{"formula": "Rh2CoSb", "sg": "I4/mmm", "experimental value": "ordered moment 1.95 μB (single crystal, for Co, 25 K, XMCD sum rules)", "xc": "LDA", "electronic density of states near the Fermi level (within about 0.2 eV) [states/eV per atom]": 0.801, "mean Fermi velocity ⟨v_F⟩ [10⁵ m/s]": 2.776, "spin polarisation in the vicinity of the Fermi level [%]": -47.62, "largest single-site spin moment (m_max) [μB]": 1.533}
{"formula": "InGaNSb", "sg": "Pmn2₁", "xc": "HSE06", "electronic density of states near the Fermi level (within about 0.2 eV) [states/eV per atom]": 0.220}
{"formula": "potassium hafnium ruthenium oxide (K₂HfRuO₆)", "sg": "Fm3̄m", "case": "on the lattice of K2NbRuO6", "xc": "BLYP", "electronic density of states near the Fermi level (within about 0.2 eV) [states/eV per atom]": 0.483}
{"formula": "Ti₃MoC₂As₂", "sg": "P3m1", "xc": "TM", "electronic density of states near the Fermi level (within about 0.2 eV) [states/eV per atom]": 0.237}
{"formula": "Ba₂N₂H", "sg": "C2/c", "case": "+2% biaxial strain in the (001) plane", "xc": "r2SCAN+SOC", "electronic density of states near the Fermi level (within about 0.2 eV) [states/eV per atom]": 0.366, "strain energy [meV per atom]": 1.873, "mean in-plane normal stress in the tension-positive convention [GPa]": 0.747}
{"formula": "hafnium aluminum oxide (Hf₂AlO)", "sg": "P6₃/mmc", "case": "on the lattice of Ti2AlO", "xc": "WC", "electronic density of states near the Fermi level (within about 0.2 eV) [states/eV per atom]": 0.428}
{"formula": "CuPd2", "sg": "I4/mmm", "case": "on the lattice of PtPd2", "xc": "r2SCAN", "electronic density of states near the Fermi level (within about 0.2 eV) [states/eV per atom]": 1.062, "mean Fermi velocity ⟨v_F⟩ [10⁵ m/s]": 3.374}
{"formula": "Y2NiN2", "sg": "I4/mmm", "xc": "r2SCAN", "electronic density of states near the Fermi level (within about 0.2 eV) [states/eV per atom]": 0.167, "product of resistivity and electron mean free path in the ab plane [10⁻¹⁶ Ω m²]": 132.5}
{"formula": "AgGa2Ge", "sg": "P4/mmm", "xc": "HSE06", "electronic density of states near the Fermi level (within about 0.2 eV) [states/eV per atom]": 0.383}
{"formula": "L12 ZrPt₃", "xc": "rSCAN", "electronic density of states near the Fermi level (within about 0.2 eV) [states/eV per atom]": 0.172, "mean Fermi velocity ⟨v_F⟩ [10⁵ m/s]": 3.814}
{"formula": "Pd-Sn compound PdSn₂", "sg": "Pnnm", "xc": "LDA", "electronic density of states near the Fermi level (within about 0.2 eV) [states/eV per atom]": 0.411}
{"formula": "BiTeO", "sg": "I4/mmm", "xc": "PBEsol", "electronic density of states near the Fermi level (within about 0.2 eV) [states/eV per atom]": 0.144, "Voigt–Reuss–Hill shear modulus [GPa]": 14.63, "E_VRH [GPa]": 41.01, "elastic stiffness constant C11 [GPa]": 103.6, "elastic stiffness constant C12 [GPa]": 69.62, "elastic stiffness constant C13 [GPa]": 46.09}
{"formula": "Ta-Cr-Ru compound Ta₂CrRu", "sg": "Fm3̄m", "xc": "LDA", "electronic density of states near the Fermi level (within about 0.2 eV) [states/eV per atom]": 0.340, "mean Fermi velocity ⟨v_F⟩ [10⁵ m/s]": 4.318}
{"formula": "chromium cobalt germanide (Cr₃Co₄Ge₂)", "sg": "P3̄m1", "xc": "PBEsol+SOC", "electronic density of states near the Fermi level (within about 0.2 eV) [states/eV per atom]": 0.917, "largest single-site spin moment (m_max) [μB]": 2.161, "largest magnitude of the atomic orbital moment μ_L [μB]": 0.042}
{"formula": "Sr₄La₂AlInO₂", "sg": "I4/mmm", "xc": "vdW-DF-C09", "electronic density of states near the Fermi level (within about 0.2 eV) [states/eV per atom]": 0.417}
{"formula": "yttrium silver telluride (Y₂Ag₂Te)", "sg": "P6̄m2", "xc": "HSE06", "electronic density of states near the Fermi level (within about 0.2 eV) [states/eV per atom]": 0.813, "elastic stiffness constant C11 [GPa]": 82.40, "elastic stiffness constant C12 [GPa]": 64.53, "elastic stiffness constant C13 [GPa]": 54.74, "elastic stiffness constant C33 [GPa]": 60.90, "elastic stiffness constant C44 [GPa]": -11.97}
{"formula": "barium strontium tantalum oxide (BaSrTa₂O₆)", "sg": "P4/mmm", "xc": "vdW-DF-cx", "electronic density of states near the Fermi level (within about 0.2 eV) [states/eV per atom]": 0.238}
{"formula": "Rh-Ag compound RhAg₄", "sg": "I4/m", "xc": "MS0", "electronic density of states near the Fermi level (within about 0.2 eV) [states/eV per atom]": 0.486}
{"formula": "3R-tantalum disulfide", "case": "+1% biaxial strain in the (0001) plane", "xc": "MS-PBEl", "electronic density of states near the Fermi level (within about 0.2 eV) [states/eV per atom]": 0.772, "mean Fermi velocity ⟨v_F⟩ [10⁵ m/s]": 2.614}
{"formula": "Sr-Mn-Bi compound SrMn₂Bi₂", "sg": "P3̄m1", "xc": "SCAN", "remark": "not the ground state", "electronic density of states near the Fermi level (within about 0.2 eV) [states/eV per atom]": 0.274, "spin polarisation in the vicinity of the Fermi level [%]": -66.53, "largest single-site spin moment (m_max) [μB]": 4.435}
{"formula": "HfVSe₂Te₂", "sg": "P2/m", "xc": "rVV10", "electronic density of states near the Fermi level (within about 0.2 eV) [states/eV per atom]": 0.446, "spin polarisation in the vicinity of the Fermi level [%]": 62.79, "Voigt–Reuss–Hill shear modulus [GPa]": 19.11, "E_VRH [GPa]": 48.53, "largest single-site spin moment (m_max) [μB]": 1.434, "polycrystalline Poisson's ratio ν (Hill average)": 0.270}
{"formula": "SiP", "sg": "P63mc", "xc": "mTASK", "electronic density of states near the Fermi level (within about 0.2 eV) [states/eV per atom]": 0.258, "mean Fermi velocity ⟨v_F⟩ [10⁵ m/s]": 8.591}
{"formula": "barium tungsten fluoride (BaWF₆)", "sg": "Fm3̄m", "case": "-1% uniaxial strain along [001]", "xc": "r2SCAN+rVV10", "remark": "doubtful: the average over energy may be far from the value at the Fermi level itself, and can even change the other way", "electronic density of states near the Fermi level (within about 0.2 eV) [states/eV per atom]": 1.953}
{"formula": "Zr-Ti-Cu compound ZrTiCu", "sg": "I4mm", "xc": "r2SCAN+SOC", "electronic density of states near the Fermi level (within about 0.2 eV) [states/eV per atom]": 0.563, "mean Fermi velocity ⟨v_F⟩ [10⁵ m/s]": 3.443}
{"formula": "Sc3AgAl2", "sg": "P4/mmm", "case": "on the lattice of Sc3CuAl2", "xc": "HSE06", "electronic density of states near the Fermi level (within about 0.2 eV) [states/eV per atom]": 0.446}
{"formula": "Y2ZrAs3", "sg": "I4/mmm", "xc": "WC", "electronic density of states near the Fermi level (within about 0.2 eV) [states/eV per atom]": 0.300}
{"formula": "La-In compound La₃In₂", "sg": "I4/mmm", "xc": "PBEsol", "electronic density of states near the Fermi level (within about 0.2 eV) [states/eV per atom]": 1.308, "direction-averaged Drude plasma frequency [eV]": 3.658, "Drude ħω_p (ab-plane component) [eV]": 4.074, "free-carrier plasma energy in the c direction [eV]": 2.636, "orientationally averaged ρλ figure of merit [10⁻¹⁶ Ω m²]": 13.71, "product of resistivity and electron mean free path in the ab plane [10⁻¹⁶ Ω m²]": 11.06}
{"formula": "AgCuCdPbSe₄", "sg": "I4̄", "xc": "r2SCAN", "electronic density of states near the Fermi level (within about 0.2 eV) [states/eV per atom]": 0.198}
{"formula": "Ta-W compound TaW₃", "sg": "Immm", "case": "-2% biaxial strain in the (001) plane", "xc": "PBEsol", "electronic density of states near the Fermi level (within about 0.2 eV) [states/eV per atom]": 0.378, "mean Fermi velocity ⟨v_F⟩ [10⁵ m/s]": 8.029, "strain energy [meV per atom]": 20.90, "mean in-plane normal stress in the tension-positive convention [GPa]": -10.93}
{"formula": "W-Ti compound WTi₃", "sg": "Cmmm", "xc": "PBEsol", "electronic density of states near the Fermi level (within about 0.2 eV) [states/eV per atom]": 1.847, "mean Fermi velocity ⟨v_F⟩ [10⁵ m/s]": 2.361, "direction-averaged Drude plasma frequency [eV]": 5.016, "orientationally averaged ρλ figure of merit [10⁻¹⁶ Ω m²]": 6.135}
{"formula": "Ni-Al compound Ni₂Al₃", "sg": "P6₃/mmc", "case": "on the lattice of Ni2Si3", "xc": "rMS-RPBEl", "electronic density of states near the Fermi level (within about 0.2 eV) [states/eV per atom]": 0.486}
{"formula": "Y3Rh2In", "sg": "P4/mmm", "xc": "PBEsol", "electronic density of states near the Fermi level (within about 0.2 eV) [states/eV per atom]": 0.514, "direction-averaged Drude plasma frequency [eV]": 3.968, "Drude ħω_p (ab-plane component) [eV]": 4.259, "free-carrier plasma energy in the c direction [eV]": 3.309, "orientationally averaged ρλ figure of merit [10⁻¹⁶ Ω m²]": 17.33, "product of resistivity and electron mean free path in the ab plane [10⁻¹⁶ Ω m²]": 15.04}